Measurements on ZnP2 (P43212) find a = 5.074, c = 18.561 Å (tetragonal) and a density of 3.51 g/cm³ (tetragonal). PBEsol gives α-ZnP2 (P43212) a unit cell dimension a of 5.027 Å, a c-axis length of 18.37 Å, a ρ of 3.644 g/cm^3, a mean nearest-neighbour distance of 2.226 Å and a minimum distance between any two atoms of 2.172 Å.

Experiment gives the (110) surface of CdTe (F-43m) an ionisation energy of 5.8 eV ((110) face). PBE gives the sphalerite-type CdTe(110) surface (9.4 Å film) an IP of 5.31 eV.